Simulation summary

At the RPBE level, HfMoO4(TeO3) [P3m1] (compare: mixture) shows a V_RPBE of 22.19 Å³/atom and a RPBE formation energy of -1.994 eV atom⁻¹. At the r²SCAN level, NaOsO3 [Im-3] shows a maximum local magnetic moment of 1.04 μ_B, a spontaneous magnetization of 0.00 T and an E(lowest non-FM order) − E(FM) of -198 meV per magnetic atom. In the lab, NaOsO3 (Pnma) shows an ordered moment of 1 μB (for Os, by neutrons and x-rays). At the r2SCAN+U level, PbNiF6 [R-3] shows a maximum local magnetic moment of 1.75 μ_B, a spontaneous magnetization of 0.00 T and an E(lowest non-FM order) − E(FM) of -3 meV per magnetic atom. At the r²SCAN level, MnBe2B2 [I4/mmm] shows a heat of formation of -0.15 eV atom⁻¹. According to GGA-PBE, CsCrF3 [I4/mcm] has a mean atomic volume of 18.3 Å³/atom. At the r2SCAN+rVV10 level, LiCu3TiS4 [Fmm2] shows a net magnetization of 0.00 μB/atom. According to r²SCAN, TiH (titanium monohydride) [R-3m] has a mass per unit volume of 4.08 g/cm^3, an atomization energy per atom of 3.87 eV atom⁻¹ and a D(E_F) of 0.766 per eV per atom. According to r2SCAN+rVV10, BaAuI [Pnma] has a mass per unit volume of 7.29 g/cm^3, a signed distance to the hull of all other phases (positive above) of 114 meV per atom and an atomization energy per atom of 3.82 eV atom⁻¹. At the r²SCAN level, AgBaSF [P4/nmm] shows a mean atomic volume of 21.1 Å³/atom. According to r²SCAN, MgBeZnAs2 [P3m1] has a mass per unit volume of 4.69 g/cm^3, a signed distance to the hull of all other phases (positive above) of 50 meV per atom and an atomization energy per atom of 2.93 eV atom⁻¹. According to r²SCAN, K2SO4 (dipotassium sulfate) [P-3m1] has a mean atomic volume of 16.0 Å³/atom. In experiments on K2SO4 (Pnma), the volume is 15.17 Å³/atom (50 K, diffraction). According to r²SCAN, Li3Mg2OsO6 [C2/m] has a net magnetization of 0.00 μB/atom.